Computed values

ordered SnS0.5Se1.5 (space group P2_1/m, No. 11), two-dimensional (2D) nanosheet, 2 layers thick / LAK / theoretical direct gap Eg,dir 1.397 eV
(10-10) wurtzite ZnSe surface (space group P6_3mc, No. 186), film thickness 6.9 Å / GLLB-SC / theoretical direct gap Eg,dir 3.268 eV [experimental value: bulk ZnSe (wurtzite, P63mc): band gap = 2.8 eV]
alpha-CuInSe2 / HSE06+D3(BJ)-ATM / theoretical direct gap Eg,dir 0.619 eV [experimental value: band gap = 1.02 eV (chalcopyrite, approximate)]
Cs2TiBrICl4 (space group I4mm, No. 107) / B3LYP / theoretical direct gap Eg,dir 2.598 eV
Mo3Se5Te (space group Cm, No. 8), two-dimensional (2D) nanosheet, 2 layers thick / HSE06@PBE / theoretical direct gap Eg,dir 1.657 eV
(11-20) Y2SSe2 surface (space group P-6m2, No. 187), film thickness 6.6 Å / HSE06@PBE / theoretical direct gap Eg,dir 1.364 eV
Sb2Te3 (space group R-3m), sheet, 3 layers / PBE+D3(BJ) / theoretical direct gap Eg,dir 0.261 eV
MgZn2Te3 (space group P3m1), (11-20) surface, 8.9 Å film / HSE06 / theoretical direct gap Eg,dir 2.763 eV
MoSSe (space group P6_3mc, No. 186), two-dimensional (2D) nanosheet, 1 monolayer / r2SCAN / theoretical direct gap Eg,dir 1.765 eV
Sn3H, two-dimensional (2D) nanosheet, F-terminated in place of the outermost H / HSE06 (remark: doubtful: the k-points may have missed a band edge, or a crossing of bands) / theoretical direct gap Eg,dir 0.189 eV
(11-20) ordered Mg0.75Zn0.25O surface (space group R-3m, No. 166), film thickness 4.5 Å / HSEsol / theoretical direct gap Eg,dir 2.103 eV
(11-20) wurtzite InSb surface, film thickness 4.6 Å / revTPSS / theoretical direct gap Eg,dir 1.455 eV [experimental value: bulk InSb (F-43m): band gap = 0.16 eV]
(010) ScGaAlN3 surface (space group Imm2, No. 44), film thickness 6.6 Å / HSE06 / theoretical direct gap Eg,dir 3.040 eV
ordered InSe0.5S0.5 (space group P3m1, No. 156), two-dimensional (2D) nanosheet, 4 layers thick / PBE+D3(BJ) / theoretical direct gap Eg,dir 0.848 eV
(11-20) LiCuClBr surface (space group P3m1, No. 156), film thickness 7.8 Å / HSE06 / theoretical direct gap Eg,dir 4.117 eV
GaS (space group R-3m) / PBE0@PBE / theoretical direct gap Eg,dir 2.907 eV [experimental value: GaS (3-layer polytype, R-3m): band gap = 2.55 eV (film, room-temperature photoluminescence)]
(100) ordered ZnS0.8Se0.2 surface (space group Imm2, No. 44), film thickness 5.7 Å / PBEsol / theoretical direct gap Eg,dir 2.352 eV
(110) Si-I surface, film thickness: 9.6 Å, termination: H / HSE06 / theoretical direct gap Eg,dir 1.695 eV [experimental value: bulk Si (Fd-3m): smallest direct gap = 3.48 eV]
1T-PtS2, two-dimensional (2D) nanosheet, 2 layers thick / HSE06@PBE / theoretical direct gap Eg,dir 1.986 eV
(100) Li2CN2 surface (space group I4/mmm, No. 139), film thickness 3.7 Å / PBE0@PBE / theoretical direct gap Eg,dir 5.298 eV
(100) Ga2AlNP2 surface (space group Imm2, No. 44), film thickness 7.2 Å / HSE06@PBE / theoretical direct gap Eg,dir 1.292 eV
(11-20) 3R-CuGaO2 surface, film thickness 7.4 Å / B3LYP+D3(BJ) / theoretical direct gap Eg,dir 2.387 eV [experimental value: bulk CuGaO2 (Pna21): band gap = 1.47 eV (powder, diffuse reflectance absorption edge)]
2H-SnS2 (space group P-3m1), sheet, 5 layers / revPBE+D3(BJ) / theoretical direct gap Eg,dir 1.740 eV [experimental value: bulk SnS2 (CdI2 type, P-3m1): smallest direct gap = 2.88 eV (single crystal, forbidden direct transitions, optical absorption)]
(11-20) TiSiC2 surface (space group P6_3mc, No. 186), film thickness 6.4 Å / PW91 / theoretical direct gap Eg,dir 0.867 eV